Calculated properties

## CdPbSeTe (No. 115), at the lattice parameters of HgCdSeTe
HSE06 results
calculated band gap: 0.90 eV

## GaBNSb (P3m1), on the lattice of AlBNSb
r²SCAN+rVV10 results
density of states within about 0.4 eV of the Fermi level: 0.140 states/eV per atom

## B₂CaSe₆Y (No. 148)
SevenNet-0 (machine-learned potential) results
lowest optical phonon at the zone centre (negative if imaginary): -32.07 cm⁻¹

## Al₅As₂N₂P (No. 160), R3m chemical order, 30% hetero-pairs
MACE-MPA-0 (machine-learned potential) results
energy of formation: -0.58 eV per atom

## PtS₄Ta (No. 10)
r²SCAN+D3(BJ) results
lattice constant a: 5.666 Å
lattice constant b: 3.508 Å
lattice constant c: 6.002 Å
density: 7.019 g/cm³
mean distance to the nearest neighbour: 2.422 Å
β of the conventional cell: 90.27 °

## ordered Cd₀.₇₅Hg₀.₂₅S (No. 38), +1.5% (010) biaxial strain
r²SCAN results
onset of strong absorption (10 per μm): 2.527 eV
reflectance at 589 nm: 19.99 %
refractive index at 589 nm: 2.576
extinction coefficient at 589 nm: 0.300
refractive index at 193 nm: 2.142
extinction coefficient at 193 nm: 1.179

## AsGa₆NP₄ (No. 156)
GFN1-xTB (tight binding) results
lowest optical phonon at the zone centre (negative if imaginary): 39.46 cm⁻¹

## WVO4 (I41md), -1.5% uniaxial strain along [100]
PBEsol results
volume: 10.3 Å³ per atom

## In3Ga2As3Sb2 (Imm2), +1.5% uniaxial strain along [010]
r²SCAN results
energy relative to the unstrained cell: 1.540 meV/atom
uniaxial stress, positive in tension: 1.169 GPa

## CsZnP (P-6m2), -2.4% uniaxial strain along [1-100]
r²SCAN0+SOC results
calculated smallest direct gap: 2.260 eV
energy relative to the unstrained cell: 4.903 meV/atom
uniaxial stress, positive in tension: -2.328 GPa

## zinc diphosphide (No. 33)
HSE06 results
calculated smallest direct gap: 2.594 eV
measured: ZnP2 (P41212): smallest direct gap = 2.46 eV (optical spectra)

## Al₅PdTb (No. 123)
r²SCAN results
density of states within about 0.2 eV of the Fermi level: 0.343 states/eV per atom
spin polarisation near the Fermi level: -23.09 %
shear modulus (Hill average): 69.91 GPa
Young's modulus (Hill average): 168.8 GPa
elastic constant C11: 210.1 GPa
elastic constant C12: 20.65 GPa

## C₇H₈N₄Te (No. 4)
r²SCAN+D3(BJ) results
remark: doubtful
mean electron mass: 4.57 electron masses

## B₄Ta₃ (No. 71), ε_biax = +2.4% in the (001) plane, all other strains zero
SCAN results
density of states within about 0.2 eV of the Fermi level: 0.276 states/eV per atom

## BaP₃ (No. 14)
vdW-DF-C09 results
mean electron mass: 0.69 electron masses

## CI₂Se₄ (No. 33), under an applied pressure of 4 GPa
HSE06+D3 results
lattice constant a: 21.10 Å
lattice constant b: 3.959 Å
lattice constant c: 8.430 Å
density: 5.487 g/cm³
mean distance to the nearest neighbour: 2.162 Å
shortest distance from I to its first shell of neighbours: 2.636 Å

## ReS₄Se₂Ta₂ (No. 156)
r²SCAN+D3(BJ) results
density: 7.636 g/cm³
mean distance to the nearest neighbour: 2.479 Å
lattice constant a: 3.336 Å
lattice constant c: 18.83 Å
mean distance from the Re site to its 6 nearest neighbours: 2.504 Å

## CaO₉Sn₃Sr₂ (No. 6), at the lattice parameters of Sr₂CaTi₃O₉
HSE06 results
calculated band gap: 4.93 eV

## GeHf₃N (No. 63), +0.8% (100) biaxial strain
r²SCAN results
volume: 16.1 Å³ per atom

## CaNiO₂ (No. 123), under an applied pressure of 8 GPa
r²SCAN results
volume: 10.7 Å³ per atom

## IrNi₂PtSc₂ (No. 15), sheared by +1.12% between the [001] and [010] axes
vdW-DF-C09 results
calculated band gap: 0.00 eV

## CoFeNi₂ (No. 139), +2.4% (001) biaxial strain
r²SCAN results
strain normal to the (001) plane: -2.393 %

## ordered Zr₁.₅Hf₀.₅AlC (No. 164)
SevenNet-l3i5 (machine-learned potential) results
shear modulus (Hill average): 61.78 GPa
Young's modulus (Hill average): 159.0 GPa
elastic constant C11: 210.0 GPa
elastic constant C12: 91.14 GPa
elastic constant C13: 83.94 GPa
elastic constant C33: 184.7 GPa

## PRh₆Sn₃Sr (No. 187)
r²SCAN results
density of states within about 0.4 eV of the Fermi level: 0.428 states/eV per atom